Ni3Al2Ge2 (R-3m) by DFT (PBEsol) -> volume 13.2 Å3/atom
Co2ZnGe2 (P-3m1) by r2SCAN meta-GGA -> volume 13.2 Å3/atom
Ca8Au3Si12 (Cmmm) by r2SCAN meta-GGA -> volume 21.8 Å3/atom
Ge3SbTe5 (P3m1) by r2SCAN+rVV10 -> volume 28.6 Å3/atom
Rb2ZnSe2 (Ibam) by r2SCAN+rVV10 -> volume 31.6 Å3/atom
NaMgPd3Pt3AlSi3 (Cm) by r2SCAN meta-GGA -> volume 16.6 Å3/atom
Ta2Re3Si (P63/mmc) by r2SCAN meta-GGA -> volume 15.6 Å3/atom
HgIn2SnSe2S4 (I41/amd) by r2SCAN+rVV10 -> volume 25.1 Å3/atom
Mg4Se3Cl2 (Fdd2) by r2SCAN+rVV10 -> volume 21.2 Å3/atom
CaCuAl (Pbcm) by r2SCAN meta-GGA -> volume 19.9 Å3/atom
Ag2HgGeSeS3 (Cm) by r2SCAN meta-GGA -> volume 23.9 Å3/atom
Ca2TiSn(SO4)6 (R3) by r2SCANh -> volume 14.8 Å3/atom
MgPdSe (F-43m) by r2SCAN meta-GGA -> volume 19.1 Å3/atom
ordered Hf1.5Ti1.5C2Bi (P3m1) by r2SCAN meta-GGA -> volume 15.1 Å3/atom
MgGa2O4 (magnesium gallate) (R-3) by HSE06 hybrid DFT -> volume 13.2 Å3/atom
Ba6La3Cu6Ta3O25 (Cmmm) by r2SCAN+U -> volume 13.3 Å3/atom
PrMg2Ni9 (R-3m) by r2SCAN meta-GGA -> volume 13.3 Å3/atom
SrSc2O4 (strontium scandate) (Cmcm) by HSE06 hybrid DFT -> volume 12.5 Å3/atom
BeB12H10 (C2/c) by r2SCAN meta-GGA -> volume 9.1 Å3/atom
Fe3As (P63/mmc) by r2SCAN meta-GGA -> volume 12.6 Å3/atom
CsTaF6 (cesium hexafluorotantalate(V)) (R-3m) by r2SCAN meta-GGA -> volume 19.2 Å3/atom
CaAlGeN3 (P21) by r2SCAN meta-GGA -> volume 12.5 Å3/atom
Mg25Te2S23 (Immm) by r2SCAN meta-GGA -> volume 18.6 Å3/atom
Ba23In16SnP32 (P2), spin polarisation off by HSEsol -> volume 29.1 Å3/atom
BiIn2O3F3 (P2/c) by r2SCAN+rVV10 -> volume 13.7 Å3/atom
GdIn12Al3F24 (Fmmm) by r2SCAN meta-GGA -> volume 19.2 Å3/atom
Ba3In2O5Cl2 (I4/mmm) by r2SCAN meta-GGA -> volume 18.9 Å3/atom [expt.: volume 18.64 Å³/atom (diffraction)]
tetrarooseveltite (bismuth(III) arsenate) by r2SCAN meta-GGA -> volume 12.7 Å3/atom [expt.: volume 12.58 Å³/atom (diffraction)]
PoO(TeO3) (P212121) by r2SCAN+rVV10 -> volume 15.1 Å3/atom
Ba2AlTaO6 (barium aluminum tantalate) (P63mc) by HSE06 hybrid DFT -> volume 13.5 Å3/atom
Y7Cu16Sc8AsTe32 (Cm) by HSEsol -> volume 26.4 Å3/atom
Fe3AlB4 (Pmmm) by r2SCAN meta-GGA -> volume 8.5 Å3/atom